| crystal | symmetry | case | experiment | functional | result |
|---|---|---|---|---|---|
| Ti₈ON₃(201) surface | C2/m, No. 12 | - | - | r2SCAN | work function Φ 4.01 eV |
| Sr₄Ti₃O₁₀ | I4/mmm, No. 139 | K_Sr | - | r2SCAN, against HSE06's band edges | donor transition level below the conduction band minimum 2.81 eV; acceptor charge transition level referenced to the VBM 0.55 eV; energy separation between the deepest defect level and the nearest band edge 0.55 eV; defect-related photoluminescence (PL) peak energy 2.11 eV; classical capture barrier height in the configuration coordinate diagram 1.31 eV |
| Al₂HfO₅ | Cmcm, No. 63 | - | - | r2SCAN | compression modulus 178 GPa |
| ordered GaSb₀.₇₅As₀.₂₅ | P-43m, No. 215 | - | GaSb0.75As0.25 (alloy, F-43m): band gap 0.68 eV (polycrystal, 300 K, optical) | HSE06 | calculated smallest valence-to-conduction band separation at the same k-point 0.71 eV; calculated E_g (with SOC) 0.25 eV |
| Cu₈Ga₇NbO₁₆ | P1, No. 1 | - | - | HSE06 | calculated energy band gap 1.92 eV |
| CuZn2InSe4 | I-42m | - | - | HSE06 | calculated energy band gap 1.43 eV |
| GdPt₄In | F-43m, No. 216 | - | - | r2SCAN | calculated energy band gap 0.00 eV |
| Cr₂TeO₆ | P4₂/mnm, No. 136 | - | - | HSE06 | calculated energy band gap 3.47 eV |
| bixbyite In₂O₃ | Ia-3, No. 206 | - | band gap 2.7 eV (cubic bixbyite, single crystal, photoemission), density 7.18 g/cm³ (bcc) | HSE06 | calculated smallest valence-to-conduction band separation at the same k-point 2.63 eV; density 7.07 g/cm3; E_hull (compound itself excluded from the hull) -533 meV per atom |
| BaYCuS₃(130) surface | Cmcm, No. 63 | - | - | r2SCAN+rVV10 | γ_surf 0.65 J m-2 |
| CaMnSnO₄ | Pnma, No. 62 | - | - | r2SCAN+U | shear modulus G 43 GPa; modulus of elasticity 113 GPa |
| ZrVGe | I4/mmm, No. 139 | - | - | r2SCAN+rVV10 | ΔE_f -0.77 eV atom⁻¹ |